DFT results

| Compound | Space group | Case | Method | Remark | Result | experimental value |
|---|---|---|---|---|---|---|
| ReO3 (rhenium trioxide) | #191 | - | HSE06 | doubtful: it includes the strain energy of another functional's geometry | formation energy -1.10 eV/atom | ReO3 (Pm-3m): formation enthalpy -588.9 kJ/mol (298 K, Barin thermochemical tables) |
| PbSnBaTe3 | #12 | - | BLYP | doubtful: it includes the strain energy of another functional's geometry | energy of mixing from BaPb2Te3 and BaSn2Te3 in the P-3m1 structure 0.718 meV/atom | - |
| Al4Pt2TaTi | #25 | neutral C_i defect, 32 atoms per supercell, pure elements as reference | r2SCAN+SOC | doubtful: it includes the strain energy of another functional's geometry | formation energy 0.41 eV | - |
| Pb2HgO2Cl2 | C2/m | (110) surface, 11.0 Å film | PBEsol | - | ionization potential 6.10 eV | - |
| Nb2Se | P4/nmm | sheet, 1 layer | r2SCAN | - | density of states within about 0.2 eV of the Fermi level 0.613 states/eV per atom | - |
| AuBa2Sb | #123 | - | r2SCAN | - | density of states within about 0.4 eV of the Fermi level 0.327 states/eV per atom | - |
| La5CaS8 | #82 | Gd_La defect (site 1 of 2), on 1 of 10 sublattice sites | PET-OMat-S (machine-learned potential) | - | substitution energy 0.25 eV | - |
| rhombohedral Al8Mn5 | - | Ir_Mn defect (next to 3 Al and 9 Mn), on 1 of 10 sublattice sites | HSE06 | - | density of states within about 0.4 eV of the Fermi level 0.341 states/eV per atom; spin polarisation near the Fermi level -10.99 %; net spin moment of the cell 35.04 μB; largest spin moment on one atom 4.107 μB | - |
| AlCu2TeSe2 | #8 | N_Te defect, on 1 of 6 sublattice sites | HISS | - | density of states within about 0.4 eV of the Fermi level 0.453 states/eV per atom | - |
| B2PSb | #160 | neutral F_i defect, 32-atom supercell | HSE06 | - | calculated gap between filled and empty levels 0.000 eV | - |
| CuAsF5 | C2/c | O substituting for F (next to 1 As), 1 in 20 | r2SCANh | not the ground state | calculated widest gap near the Fermi level 2.043 eV; calculated gap between filled and empty levels 1.624 eV; net spin moment of the cell 5 μB; largest spin moment on one atom 1.102 μB | - |
| InLa2Ge | #38 | (010) slab, 6.9 Å slab | r2SCAN | doubtful: the cell's symmetry or starting geometry may have kept it from a lower structure | mean distance to the nearest neighbour 2.974 Å; distance between the film's outermost nuclei 4.775 Å; shortest distance between two atoms 2.751 Å | - |
| Al3CuIr2Ru2 | #166 | (10-10) slab, 6.1 Å slab | r2SCAN | - | work function 4.68 eV | - |
| Zn4Mg2SeTe5 | #156 | neutral V_Te defect (site 4 of 5), 36 atoms per supercell, pure elements as reference | r2SCAN | - | formation energy 3.50 eV | - |
| MgBePb2As4 | I-4 | - | PET-MAD-S 1.6 (machine-learned potential) | - | bulk modulus 53 GPa | - |
| karrooite (MgTi2O5) | Cmcm | Si substituting for O (next to 2 Mg and 2 Ti), 1 in 30 | PBEsol | - | net spin moment of the cell 2 μB; largest spin moment on one atom 0.709 μB | - |
| Pd5Mn | #38 | neutral V_Pd defect (site 3 of 3), 36-atom supercell, Pd-rich conditions | SevenNet-0 (machine-learned potential) | - | formation energy 1.01 eV | - |
| CaLa3Pt2 | Pmc21 | - | HSE06 | - | density of states within about 0.4 eV of the Fermi level 0.738 states/eV per atom | - |
| PbRhCe | #189 | neutral V_Rh defect (next to 6 Ce and 3 Pb), 27-atom supercell | v2-sregTM | - | net spin moment of the cell 4.485 μB; largest spin moment on one atom 0.652 μB | - |
| Fe8Co | I4/mmm | neutral Co-on-Fe antisite (next to 2 Co and 6 Fe), 27-atom cell | PBEsol | - | density of states within about 0.4 eV of the Fermi level 0.851 states/eV per atom; spin polarisation near the Fermi level 16.13 %; net spin moment of the cell 60.02 μB; largest spin moment on one atom 2.486 μB | - |
| SnPdS | #198 | (001) slab, 9.2 Å slab | r2SCAN | - | ionization potential 5.11 eV | - |
| AuPt3 | #47 | (110) slab, 4.6 Å slab | HSE06 | doubtful: it includes the strain energy of another functional's geometry | surface energy 1.46 J/m2 | - |
| Y6AlSb2 | P-62m | (10-10) surface, 14.1 Å film | r2SCAN | - | density of states within about 0.2 eV of the Fermi level 1.138 states/eV per atom | - |
| Y4LaAs5 | #12 | (100) slab, 11.9 Å slab | r2SCAN | - | electron affinity 3.87 eV | - |
| IrTaTi2 | #123 | - | PET-OMAD-S (machine-learned potential) | - | volume 15.6 Å³/atom | - |
| cubic Laves phase Co2Y | - | Hf_Y defect, on 1 of 8 sublattice sites | SevenNet-l3i5 (machine-learned potential) | - | substitution energy -0.45 eV | - |
| NiSrTeO6 | #149 | neutral Sr_i defect, 27-atom supercell | PBEsol+SOC | - | net spin moment of the cell 2 μB; largest spin moment on one atom 0.679 μB; largest orbital moment on one atom, in size 0.048 μB | - |
| Al6BAs7 | #160 | - | r2SCAN+D3(BJ) | - | calculated widest gap near the Fermi level 0.616 eV; calculated gap between filled and empty levels 0.616 eV | - |
| Ni5Ru | #38 | - | SevenNet-0 (machine-learned potential) | - | volume 11.4 Å³/atom | - |
| Ag2RhMg3 | #123 | (101) slab, 9.1 Å slab | PBEsol | - | density of states within about 0.2 eV of the Fermi level 0.373 states/eV per atom | - |
| RhNaS2 | #164 | - | r2SCAN | - | bulk modulus 75 GPa | - |
| LuY7C3N | #160 | - | r2SCAN+SOC | doubtful: it includes the strain energy of another functional's geometry | formation energy -0.68 eV/atom | - |